DFT results

compound; symmetry; system; functional; remark; cell volume per atom [A^3/atom]; measured
tetragonal CoGa2Se4; I-42m; -1.5% biaxial strain in the (001) plane; GGA-PBEsol; -; 22.4; -
MgCuAl; I4mm; -; MS-B86bl; -; 16.0; -
tetragonal W3Mo3Ru2; P-4m2; -; PET-OMat-S (machine-learned potential); -; 15.6; -
rhombohedral Ba2BiSbO6; -; -; GGA-PBEsol; -; 15.6; volume 15.66 Å³/atom (diffraction)
tetragonal AlAsO4; I41/amd; -; MS0; -; 9.9; AlAsO4 (P3121): volume 13.63 Å³/atom (293 K, diffraction)
monoclinic CrCoNi3; Cm; -; HSE12s; doubtful; 13.7; -
orthorhombic InAl3PAs3; Pmm2; -3% uniaxial strain along [010]; GFN1-xTB (tight binding); -; 22.6; -
cubic Pb2AlTaO6; Fm-3m; -; SevenNet-l3i5 (machine-learned potential); -; 12.4; -
CuInZrSe3; P21/m; -; r²SCAN; -; 24.5; -
tetragonal ZrRh2Ag; P4/mmm; -; vdW-DF-cx; -; 15.7; -
Ba2SiS4; P21/m; -; r²SCAN; -; 27.3; -
cubic PdCu4Sb; F-43m; at 4 GPa; OFR2; -; 13.3; -
rhombohedral Li2MgZnH6; R3; at 3 GPa; rev-vdW-DF2; -; 8.5; -
orthorhombic GaS; Pnnm; -; DFT-LDA; -; 19.1; GaS (P63/mmc): volume 21.57 Å³/atom (diffraction)
orthorhombic MoAl; Cmcm; -; r²SCAN; -; 15.1; -
rhombohedral ZnSe; R3m; -; GGA-PBEsol; -; 22.4; ZnSe (F-43m): volume 22.55 Å³/atom (diffraction)